In the lab, Sb (R-3m) at ambient pressure shows a volume of 29.96 Å³/atom (4 K, diffraction). When rhombohedral Sb [R-3m] (at a pressure of 0.5 GPa) is calculated with DFT-PBEsol, the mean atomic volume is 29.5 Å^3/atom. We ran DFT-PBEsol on Al5AgTa2 [P4/mmm] and found that its mean atomic volume is 16.1 Å^3/atom.